Computed values

r2SCAN+rVV10 predicts that luzonite Ga0.75Al0.25As (space group P-43m) has a B0 of 76 GPa.
r2SCAN+rVV10 gives NbIn7Sb8 (space group F-43m) a B0 of 48 GPa.
DFT-r2SCAN predicts that HfMoB2C (space group P-6m2) has a B0 of 285 GPa.
r2SCAN+rVV10 predicts that RbNdMo2O8 (space group Pbcn) has a B0 of 38 GPa.
r2SCAN+rVV10 gives HfSnS3 (space group Pnma) a B0 of 33 GPa.
r2SCAN+rVV10 predicts that AgHgCd2InTeS4 (space group P1) has a B0 of 56 GPa.
DFT-r2SCAN gives CsBa2CaGe4 (space group Pmmn) a B0 of 24 GPa.
DFT-r2SCAN gives Ag4TiSn3Te8 (space group R-3m) a B0 of 55 GPa.
r2SCAN+rVV10 gives CuMgTeSe3O10 (space group P1) a B0 of 35 GPa.
r2SCAN+U gives Mo7(PO4)6 (space group P-1) a B0 of 127 GPa.
In the lab, CaGeO3 (orthorhombic perovskite, Pnma) shows a bulk modulus of 194 GPa (single crystal, high-pressure single-crystal X-ray diffraction). DFT-r2SCAN gives CaGeO3 (space group R-3) a B0 of 159 GPa.
r2SCAN+rVV10 gives Cu3Ag17 (space group P1) a B0 of 118 GPa.
DFT-r2SCAN predicts that LiNiAl2 (space group P6_3/mmc) has a B0 of 95 GPa.
r2SCAN+rVV10 predicts that Bi2MnSe4 (space group C2/m) has a B0 of 37 GPa.
As measured, PbZrO3 (Pbam) has a bulk modulus of 154 GPa (orthorhombic (I), K0' fixed at 4, Birch-Murnaghan fit, X-ray diffraction). DFT-r2SCAN gives orthorhombic PbZrO3 a B0 of 125 GPa.
DFT-r2SCAN predicts that FeCo2Si3 (space group P2_12_12_1) has a B0 of 230 GPa.